Calculated properties

Task: estimate the DFT (r2SCAN) result for Cu₅Pt [#10].
Answer: bulk modulus B_0 179 GPa

Task: estimate the DFT-PBEsol result for Hf3Nb4N7 [R-3m] (at 6 GPa).
Answer: mean atomic volume 11 Å³ per atom

Q: What does r²SCAN+D3(BJ) give for Sb₄S₂Se₃Te [#6] (cell parameters taken from In₄S₂Se₃Te)?
A: The median photon energy of the optical transitions is 2.349 eV.

Task: estimate the DFT-PBEsol result for tetragonal TiCaO₃ (+0.75% uniaxial strain parallel to [110]).
Answer: mean atomic volume 11 Å³ per atom
Experiment gives unstrained TiCaO3 (I4/mcm) a volume of 11.76 Å³/atom (298 K, diffraction).

Task: estimate the HSE06+D3 result for C₄H₇BrINS₂ [#9].
Answer: lattice parameter a 15.79 Å, lattice constant b 5.784 Å, cell parameter along the c axis 12.43 Å, mass per unit volume 2.414 g/cm3, ⟨d_NN⟩ 1.390 Å and β (conventional cell) 124.5 degrees
Experimentally, C4H7BrINS2 (Cc) has a = 15.687, b = 5.807, c = 12.675 Å (293 K, X-ray diffraction, on the paper's own axes).

Task: estimate the PET-OMAD-S (machine-learned potential) result for Pd₆SbTe₂ [#107] (-1% (001) biaxial strain).
Answer: mean atomic volume 19 Å³ per atom

Q: What does rSCAN give for Mn3CoIn4 [P4/mmm] (on the lattice of Mn3CoSn4)?
A: The computed bandgap is 0.0 eV.

Q: What does HSEsol give for Y2Zn2Tl [P4/mbm] (remark: doubtful)?
A: The average DOS within approximately ±0.2 eV of the Fermi level is 0.483 states/eV per atom.

Task: estimate the DFT (LDA) result for Ni₅AuPt₄ [#123] (remark: doubtful; without LO-TO splitting).
Answer: ω_max(Γ) 259 cm⁻¹

Q: What does DFT-PBEsol give for NiCdOS [#129]?
A: The R at 589 nm is 31.36 %, the n at 589 nm is 1.897, the k (589 nm) is 1.632, the n at 193 nm is 1.619 and the k (193 nm) is 1.380.

Task: estimate the PBEsol+DMFT result for Cu₅Ba₆O₁₅ [#155].
Answer: highest long-lived on-site d-electron moment in the paramagnetic (PM) phase 0.817 Bohr magnetons and maximum equal-time d-shell moment 0.978 Bohr magnetons

Q: What does rev-vdW-DF2 give for Sb₂S₃ [#11]?
A: The photon energy at which the absorption coefficient reaches 10 μm⁻¹ is 1.409 eV, the R at 589 nm is 51.32 %, the n at 589 nm is 4.905, the k (589 nm) is 2.331, the n at 193 nm is 1.141 and the k (193 nm) is 1.810.
Experiment gives Sb2S3 (amorphous) a refractive index of 2.943 (at 800 nm, ellipsometry).

Q: What does DFT-PBEsol give for MgB₄ [#62] (+2.4% (001) biaxial strain) (remark: doubtful: the gap is so narrow that the bands may be inverted)?
A: The electron band mass is 0.45 m_e.

Task: estimate the DFT (LDA) result for CuRb₂Po₂ [#72] (biaxially strained by +1.5% in the (001) plane, cell otherwise fixed).
Answer: average DOS within approximately ±0.2 eV of the Fermi level 0.926 states/eV per atom

Q: What does hybrid DFT (HSE06) give for CdBa₂S₃ [#164]?
A: The E_f is -1.7 eV/atom.

Task: estimate the PBEsol+SOC result for CuUAs₂ [#129].
Answer: magnetic moment per atom 0.4 Bohr magnetons per atom
Measurements on it find a saturation moment per atom of 0.3175 μB (single crystal, magnetisation).

Q: What does M06-SX give for VPtS3Se [P3m1] (spins alternating (10-10) planes)?
A: The magnetic moment per atom is 0.0 Bohr magnetons per atom.

Q: What does DFT (r2SCAN) give for Bi₂CuLu [#129]?
A: The mass per unit volume is 11.42 g/cm3, the ⟨d_NN⟩ is 2.961 Å, the lattice parameter a is 4.478 Å, the cell parameter along the c axis is 9.522 Å and the average distance from the Bi site to its first coordination shell is 3.092 Å.

Task: estimate the DFT-PBEsol result for K2BaMnV2O8 [P-3m1] (+1% biaxial strain in the (11-20) plane).
Answer: mean atomic volume 15 Å³ per atom
Experiment gives unstrained K2BaMnV2O8 (P-3m1) a volume of 15.02 Å³/atom (293 K, diffraction).

Task: estimate the PET-OMat-S (machine-learned potential) result for Sn₂Cu₃Ag₃ [#160] (at 1.5 GPa).
Answer: mean atomic volume 17 Å³ per atom

Q: What does HSE06+D3(BJ) give for C₁₀H₄N₂S₂ [#2] (at 4 GPa)?
A: The lowest q = 0 optical phonon frequency ν_opt (minus sign if imaginary) is 74.73 cm⁻¹.

Q: What does DFT (r2SCAN) give for Ga2TeSe2 [P1]?
A: The first-shell Se bond distance (max.) is 2.484 Å.

Q: What does SG4 give for InHfLu [#129]?
A: The average DOS within approximately ±0.2 eV of the Fermi level is 0.843 states/eV per atom.

Q: What does PBEsol+DMFT give for CuRuMg₂ [#123] (+3% (110) biaxial strain)?
A: The highest long-lived on-site d-electron moment in the paramagnetic (PM) phase is 0.199 Bohr magnetons, the maximum equal-time d-shell moment is 1.315 Bohr magnetons and the quasiparticle mass renormalisation is 1.268.